[PBE] caesium peroxide (CsO) [Immm, #71], +1% uniaxial strain along [001]: hole mass (harmonic mean over directions) = 2.011 m_e
[rev-vdW-DF2] SiAs2CSe5 [P3m1, #156]: volume = 20.1 Å³/atom
[PBEsol] MgMn2Se4 [Fd-3m, #227]: net magnetic moment = 0.67 μB/atom
[PBE] Hf3Se5Te, 2D sheet, +0.8% uniaxial strain along a shortest lattice vector: calculated band gap = 0.46 eV
[PBE+D3] RbK5Cl6 [C2/m, #12], +1.5% biaxial strain in the (100) plane: volume = 34.2 Å³/atom
[r²SCAN] ordered Sn0.5Si0.5O2 [Pc, #7], +1.5% biaxial strain in the (001) plane: mean electron effective mass = 0.58 m_e
[r²SCAN] 2H-SiC [P63mc], +1.5% biaxial strain in the (0001) plane (remark: without LO-TO splitting): highest zone-center phonon frequency = 834 cm-1; vs experiment: unstrained SiC (3-layer polytype, F-43m): highest zone-centre phonon 795 cm⁻¹ (Raman)
[PBE] antifluorite dilithium telluride [Fm-3m, #225]: volume = 23.0 Å³/atom; vs experiment: volume 22.93 Å³/atom (diffraction)
[PW91] ordered Hf0.25Ti0.75O2 [Cm, #8], -1% biaxial strain in the (100) plane: volume = 12.7 Å³/atom
[vdW-DF2] Mg3Ag4In [R-3m], +1% biaxial strain in the (0001) plane, other dimensions held: density of states within about 0.2 eV of the Fermi level = 0.288 states/eV per atom
[PBEsol] Ti4NbN5 [Immm, #71]: volume = 9.6 Å³/atom
[PBE] SrZrO3 [Pm-3m], on the lattice of SrTiO3: lowest optical phonon at the zone centre (negative if imaginary) = -151.7 cm⁻¹, mean electronic relative permittivity = 4.549, long-wavelength refractive index (mean over directions) = 2.133, birefringence (extraordinary less ordinary index) = 0.000